Simulation summary

In experiments on PdSn2 (I41/acd), the formation enthalpy is -0.518 eV per atom (at 300 K, by direct drop calorimetry).
Task: estimate the r²SCAN result for orthorhombic PdSn2 [Cmce].
Answer: ΔE_f -0.33 eV atom⁻¹

Task: estimate the r²SCAN result for rock-salt tin monoarsenide [Fm-3m].
Answer: ΔE_f -0.05 eV atom⁻¹

Task: estimate the r²SCAN result for tetragonal Yb4Sb2O [I4/mmm].
Answer: volumetric mass density 9.16 g/cc, E_hull (compound itself excluded from the hull) -44 meV/atom, cohesion energy 4.09 eV atom⁻¹ and total density of states (TDOS) at E_F 0.13 per eV per atom

Task: estimate the r²SCAN result for NaLaS2 [P21/c].
Answer: ΔE_f -2.03 eV atom⁻¹